Q: What does PBE give for cubic NaTaO3 (space group Pm-3m)?
A: The lowest optical phonon at the zone centre (negative if imaginary) is -49.11 cm⁻¹.

Q: What does PBEsol give for CsRbLiInCl6 (space group F-43m)?
A: The energy of formation is -1.7 eV/atom.

Q: What does WC give for Ni2PdSn (space group F-43m)?
A: The density of states within about 0.2 eV of the Fermi level is 0.660 states/eV per atom and the mean Fermi velocity is 5.118 10⁵ m/s.

Q: What does PBE+D3 give for GaAlPSb (space group P3m1, #156)?
A: The lowest optical phonon at the zone centre (negative if imaginary) is 60.03 cm⁻¹.

Task: estimate the LDA result for CdZnSSe (space group P3m1) (-3.6% uniaxial strain along [0001]).
Answer: lattice constant a 4.048 Å, lattice constant c 19.07 Å, density 5.316 g/cm³, mean distance to the nearest neighbour 2.389 Å, shortest distance from Zn to its first shell of neighbours 2.278 Å and longest distance from Zn to its first shell of neighbours 2.440 Å

Task: estimate the MACE-MPA-0 (machine-learned potential) result for SnWO₅ (space group Pm, #6) (at 12 GPa).
Answer: volume 13 Å³/atom

Task: estimate the PBEsol result for LuMg₂ (space group Fd3̄m, #227).
Answer: energy of formation 0.0 eV/atom

Q: What does PBEsol give for TiSiC₂ (space group R3m, #160)?
A: The elastic constant C13 is 102.2 GPa, the elastic constant C33 is 372.4 GPa, the elastic constant C44 is 23.65 GPa and the Poisson's ratio (Hill average) is 0.348.

Task: estimate the PBE result for rocksalt PbSe.
Answer: bulk modulus 47 GPa
When it is measured, the bulk modulus is 48.5 GPa.

Q: What does r2SCAN+D3(BJ) give for Sn₃S₂Se₄ (space group P3̄m1, #164)?
A: The energy of formation is -0.5 eV/atom.

Task: estimate the r²SCAN result for Cu6V2O7 (space group P21/c).
Answer: net moment 0.1 μB/atom

Q: What does PET-MAD-S 1.6 (machine-learned potential) give for C15 CaAl₂?
A: The volume is 21 Å³/atom.
Experimentally, it has a volume of 21.49 Å³/atom (diffraction).

Q: What does PBE give for ScInN₂ (space group C2/m, #12) (+1.6% biaxial strain in the (001) plane, other dimensions held)?
A: The calculated smallest direct gap is 1.228 eV.

Q: What does r2SCAN+D3(BJ)-ATM give for SrCaTi₂O₆ (space group I4̄2m, #121) (-1.2% biaxial strain in the (001) plane) (remark: doubtful)?
A: The mean electron mass is 0.87 m_e.

Task: estimate the r²SCAN result for Pt₄C (space group Pm3̄m, #221) (on the lattice of Ir4C).
Answer: density of states at the Fermi level 0.884 states/eV per atom

Task: estimate the PBE result for HfZr3O8 (space group Pmm2) (+4.5% shear strain between [100] and [010]).
Answer: mean electron mass 0.81 m_e

Q: What does PBEsol give for wurtzite AlAs?
A: The lattice constant a is 4.007 Å, the lattice constant c is 6.587 Å, the density is 3.695 g/cm³ and the mean distance to the nearest neighbour is 2.457 Å.
Experiment gives AlAs (phase not stated) a density of 3760 kg/m³ (4 K).

Q: What does PBEsol give for hcp Ag (space group P63/mmc) (-1% uniaxial strain along [0001])?
A: The density of states within about 0.2 eV of the Fermi level is 0.296 states/eV per atom.

Task: estimate the GFN1-xTB (tight binding) result for TaMo₃S₈ (space group Imm2, #44) (-1% uniaxial strain along [001]).
Answer: density of states within about 0.4 eV of the Fermi level 0.296 states/eV per atom, energy relative to the unstrained cell 0.821 meV/atom and uniaxial stress, positive in tension -1.492 GPa

Task: estimate the PET-OMat-S (machine-learned potential) result for AuAgPdSn (space group P3m1, #156).
Answer: elastic constant C11 63.07 GPa, elastic constant C12 83.01 GPa, elastic constant C13 65.60 GPa, elastic constant C33 120.8 GPa and elastic constant C44 24.66 GPa

Q: What does RPBE give for Sr₂RhO₄ (space group I4/mmm, #139)?
A: The density of states within about 0.2 eV of the Fermi level is 0.475 states/eV per atom, the spin polarisation near the Fermi level is -33.23 % and the largest spin moment on one atom is 0.553 μB.

Q: What does PBEsol give for ZrNiSn (space group F4̄3m, #216) (on the lattice of ZrPtSn)?
A: The net moment is 0.0 μB/atom.

Task: estimate the revPBE result for TiTaGe₄ (space group F222, #22).
Answer: energy of formation -0.3 eV/atom

Task: estimate the PBE result for Zr₃CN (space group R3c, #161) (+2% biaxial strain in the (10-10) plane).
Answer: lattice constant c 16.27 Å, density 6.487 g/cm³, mean distance to the nearest neighbour 2.296 Å, shortest distance from C to its first shell of neighbours 2.311 Å, longest distance from C to its first shell of neighbours 2.381 Å and strain normal to the (10-10) plane -1.653 %